[PBE0@PBE] GaTeCl (space group #58), free-standing 2D crystal, 2 layers thick: electron affinity (EA) = 3.66 eV
[SevenNet-l3i5+D3(BJ) (machine-learned potential)] tetragonal strontium carbide (space group #139), neutral missing carbon atom (v_C), carbon-rich, 24 atoms/cell: E_form = 2.98 eV
[r2SCAN] SnSi5 (space group #44), (0 1 0)-oriented surface, H-terminated 11.9 Å slab: electron affinity (EA) = 3.58 eV
[r2SCAN] SnPb3Ge4 (space group #121): crystal density = 6.878 g/cm^3, mean distance to the closest neighbouring atom = 2.697 Å, cell length a = 6.290 Å, lattice parameter c = 12.58 Å, Pb–neighbour distance averaged over the 4 closest atoms = 2.742 Å
[LAK] face-centered cubic iridium, neutral monovacancy (v_Ir), relative to the pure elements, supercell of 27 atoms (remark: doubtful: it includes the strain energy of another functional's geometry): E_form = 1.41 eV; vs lab value: Ir (Fm-3m): vacancy formation energy = 1.97 eV
[LDA+U] nickel oxide (NiO) (space group #166), antimony replacing nickel (Sb_Ni), 1 out of 14 (remark: doubtful: the moment doesn't fit the electron count, so bands are partly filled on this k-mesh): total spin magnetic moment of the cell = 1.214 μB, maximum site-projected spin moment = 1.685 μB
[r2SCAN] ordered Mg0.25Zn0.75O (space group #8), neutral missing zinc atom (v_Zn) (site 3 of 3), -2.4% biaxial strain in the (11-20) plane, 32-atom supercell (remark: doubtful: the moment doesn't fit the electron count, so bands are partly filled on this k-mesh): total spin magnetic moment of the cell = 1.835 μB, maximum site-projected spin moment = 0.379 μB
[PBE+rVV10L] ordered Al0.875In0.125P0.75As0.25 (space group #5) (remark: doubtful: it includes the strain energy of another functional's geometry): mixing energy relative to In4P3As and Al4P3As in the I212121 structure = 6.236 meV/atom
[rev-vdW-DF2] Co2ZrSi2 (space group #139), (1 0 0)-oriented surface, slab thickness = 5.6 Å: mean density of states in a window of roughly ±0.2 eV centred on EF = 1.066 states/eV per atom
[r2SCAN] Na5Cd2As3 (space group #139), barium replacing sodium (Ba_Na) (11-fold site), 10% Ba-doped: mean density of states in a window of roughly ±0.4 eV centred on EF = 0.163 states/eV per atom
[PBE] ordered Hf0.6Zr0.4N (space group #12), (1 0 0)-oriented surface, slab thickness = 4.7 Å: surface energy γ = 2.45 J/m2
[PBE] YTaW4 (space group F-43m), Mo substituting for Ta, 1 in 4: mean density of states in a window of roughly ±0.4 eV centred on EF = 0.463 states/eV per atom
[PET-OMat-S+D3(BJ) (machine-learned potential)] Y2GaN3 (space group #146): ΔHf = -1.23 eV atom⁻¹
[r2SCAN+rVV10] NiCu4 (space group #12), (0 0 1)-oriented surface, slab thickness = 10.9 Å: work function Φ = 4.51 eV
[PBE0@PBE] orthorhombic germanium monosulfide (space group #62), free-standing 2D crystal, 3 layers thick: VBM depth below vacuum = 5.58 eV; vs lab value: GeS (orthorhombic (GeS-type, Pnma)): ionisation energy = 5.7 eV (photoemission)
[PBEsol] L12 Fe3Ni: crystal density = 8.889 g/cm^3, mean distance to the closest neighbouring atom = 2.463 Å, cell length a = 3.483 Å, Ni–neighbour distance averaged over the 12 closest atoms = 2.463 Å, Fe–neighbour distance averaged over the 12 closest atoms = 2.463 Å
[r2SCAN+D3(BJ)] ordered W0.75Mo0.25S1.75Te0.25 (space group #8), free-standing 2D crystal, 1 layer thick: CBM effective mass = 0.38 mₑ
[WC] PdPt2Ni (space group Pmmm): calculated band gap = 0.00 eV
[PBE] Mn2PdNi, (110)-oriented film, roughly 8 angstroms thick, using the ordered phase's crystallographic axes, outermost manganese atoms replaced by vanadium: work function Φ = 4.21 eV
[PBE] ordered Ba0.5Sr0.5TaO3 (space group #123), nitrogen replacing oxygen (N_O) (site 1 of 3), 8.33% N-doped: cell length a = 4.094 Å, lattice parameter c = 8.210 Å, mean distance between the dopant and its 2 nearest neighbours = 2.000 Å, volume change per atom = 0.104 %
[r2SCAN] K2SbNbO6 (space group #25), strontium replacing potassium (Sr_K), 1 out of 8: cell length a = 4.001 Å, unit cell dimension b = 8.002 Å, lattice parameter c = 4.034 Å, mean distance between the dopant and its 12 nearest neighbours = 2.777 Å, volume change per atom = 2.117 %
[PBEsol] AuCuSn2 (space group #156), lead replacing tin (Pb_Sn) (site 3 of 6), 5.56% Pb-doped: mean density of states in a window of roughly ±0.4 eV centred on EF = 0.323 states/eV per atom
[PET-OMat-S (machine-learned potential)] WSeTe, sheet: average in-plane Young's modulus Y2D = 90.70 N/m
[PBE] BN (space group I-4m2), Si substituting for B, under -2% of biaxial strain in the (001) plane, 12.5% Si: cell length a = 2.511 Å, lattice parameter c = 3.822 Å, mean distance between the dopant and its 4 nearest neighbours = 1.679 Å, volume change per atom = 4.624 %